How well do first-principles methods describe Ta4Ni2C (Fd-3m)?

Lattice constant a
- calculated, DFT-PBE: 11.68 Å
- expt.: 11.61 Å (powder)